Simulation summary

With PBE+D3(BJ), we obtain for Ti4S7Te (Pm) (-2% biaxial strain in the (001) plane) a volume of 18.9 Å³ per atom.
With GGA-PBEsol, we obtain for ZrNbP (Pnma) ((001) biaxial strain, ε∥ = +2.4%, ε⊥ = 0) an average nearest-neighbor distance ⟨dNN⟩ of 2.626 Å, a d_min(Nb–first shell) of 2.558 Å and a longest Nb bond length in the first coordination shell of 2.816 Å.
Calculations on Sn3PtS8 (R-3m) ((0001) biaxial strain, ε∥ = +1.6%, ε⊥ = 0) with vdW-DF yield a softest optical mode frequency at q = 0 (negative if unstable) of 66.69 cm⁻¹.
Calculations on HfGeSi2O8 (I-4m2) with WC yield a volume of 10.2 Å³ per atom.
Calculations on SnGeSi4N8 (Pm) with HSE06@PBE yield a computed Eg^dir of 4.184 eV.
With GGA-PBE, we obtain for chalcopyrite CuAlSe2 (I-42d) a ΔEf of -0.63 eV per atom.
Calculations on WSi2 (P4/mmm) with RPBE (remark: without LO-TO splitting) yield a maximum zone-center phonon frequency (no LO-TO splitting) of 481 cm⁻¹. As measured, WSi2 (I4/mmm) has a highest zone-centre phonon of 450 cm⁻¹ (film, Raman scattering).
Calculations on HfPtS4 (P2/m) (+0.8% uniaxial strain along [001]) with rev-vdW-DF2 yield an effective mass of electrons of 0.42 m_0.
Calculations on rock-salt SiC (Fm-3m) with PET-OMAD-S (machine-learned potential) yield an energy per atom referenced to the R3m structure of 657.8 meV atom⁻¹.
With LDA, we obtain for TiPdSi2 (P4/mmm) a ΔEf of -0.61 eV per atom.
With B3LYP, we obtain for cubic InN (under 3 GPa pressure) a computed E_gap of 0.86 eV. Measurements on InN (zincblende, F-43m) at ambient pressure find a band gap of 0.61 eV (direct).
With PET-OMat-S (machine-learned potential), we obtain for Na2VF6 (C2/m) a volume of 14.9 Å³ per atom.